1. monoclinic La5N4P [C2/m]: PET-MAD-S 1.6 (machine-learned potential) V/N 19.6 Å³/atom
2. CsCl-type CaCd: RPBE V/N 30.2 Å³/atom
3. cubic perovskite barium plumbate: PBE V/N 17.0 Å³/atom [experimental value: BaPbO3 (C2/m): volume 15.47 Å³/atom (diffraction)]
4. trigonal KAg3O2 [P-3m1]: MACE-MPA-0 (machine-learned potential) V/N 23.5 Å³/atom
5. tetragonal ordered Mg0.5Zn0.5O [I4_1/amd], ε_[100] = +0.5%, uniaxial: PBEsol+D3 V/N 9.4 Å³/atom
6. tetragonal Ge2CO2 [I-4m2]: MACE-MPA-0+D3(BJ) (machine-learned potential) V/N 12.4 Å³/atom
7. orthorhombic NbW2Mo [Cmm2], biaxial ε∥ = -2%, (010) plane: PBEsol V/N 15.6 Å³/atom
8. hcp zinc [P6_3/mmc]: PBE+D3(BJ) V/N 14.3 Å³/atom [experimental value: volume 15.21 Å³/atom (diffraction)]
9. pyrochlore Sc2Mn2O7: PBE+U V/N 10.4 Å³/atom
10. monoclinic ScGa2PO7 [Cm], ε_[010] = +1.5%, uniaxial: LDA V/N 11.5 Å³/atom
11. trigonal ordered Ge0.625Si0.375 [P3m1], biaxial ε∥ = +3%, (0001) plane: PBE V/N 23.6 Å³/atom
12. nickel titanium austenite: MACE-MPA-0 (machine-learned potential) V/N 13.7 Å³/atom [experimental value: TiNi (P21/m): volume 13.64 Å³/atom (diffraction)]
13. α-WB [I41/amd], -4.5% uniaxial strain along [001]: PET-OMAD-S (machine-learned potential) V/N 10.1 Å³/atom [experimental value: unstrained WB (I41/amd): volume 10.27 Å³/atom (diffraction)]
14. CuH [P63mc], -1% biaxial strain in the (10-10) plane: CHGNet 0.3.0 (machine-learned potential) V/N 8.0 Å³/atom [experimental value: unstrained CuH (P63mc): volume 8.36 Å³/atom (diffraction)]
15. Sr2TiPbO6 [I4/m]: PBE V/N 13.6 Å³/atom
16. hexagonal niobium diboride, ε_[0001] = -2%, uniaxial: r²SCAN V/N 9.1 Å³/atom
17. chalcopyrite copper indium diselenide [I-42d], under 2 GPa: PBEsol V/N 23.4 Å³/atom [experimental value: CuInSe2 (I-42d) at ambient pressure: volume 24.26 Å³/atom (diffraction)]
18. trigonal TaSi2C3 [P3m1], biaxial ε∥ = +1%, (11-20) plane: MACE-MPA-0 (machine-learned potential) V/N 12.0 Å³/atom
19. hexagonal LaPd2 [P6/mmm], biaxial ε∥ = +1%, (0001) plane: PET-OMat-S (machine-learned potential) V/N 23.0 Å³/atom
20. MgCo3O4 [P2/m], -1.2% uniaxial strain along [010]: rigid-ion Morse (force field) (remark: doubtful) V/N 9.5 Å³/atom
21. trigonal WMoS2Se2 [P-3m1], ε_[1-100] = +0.5%, uniaxial: r2SCAN+D3(BJ) V/N 19.2 Å³/atom
22. TiMo [Cmmm]: LDA V/N 15.0 Å³/atom
23. rhombohedral HTaO3 [R-3c]: BLYP V/N 9.4 Å³/atom
24. siderite (FeCO3) [R-3c], -1% biaxial strain in the (11-20) plane: PBEsol V/N 9.3 Å³/atom [experimental value: unstrained FeCO3 (R-3c): volume 9.75 Å³/atom (diffraction)]
25. monoclinic ordered Hf0.5Ti0.5O2 [P2_1/m]: PET-OMat-S (machine-learned potential) V/N 11.0 Å³/atom
26. MgAl2HfO6 [P4/mmm]: r²SCAN V/N 9.4 Å³/atom
27. In6AlGaS8 [Amm2]: MACE-MPA-0 (machine-learned potential) V/N 26.9 Å³/atom
28. hexagonal PbSrTi2O6 [P-6m2]: SevenNet-l3i5 (machine-learned potential) V/N 14.0 Å³/atom
29. PbHgSeTe [R3m]: LDA V/N 27.2 Å³/atom
30. cubic Ba3AsSb [Pm-3m]: SevenNet-0 (machine-learned potential) V/N 48.9 Å³/atom
31. trigonal InGa3Se3S [P3m1], under 6 GPa: PBEsol+D3(BJ) V/N 21.0 Å³/atom
32. tetragonal ScAg2 [I4/mmm]: PBE V/N 19.0 Å³/atom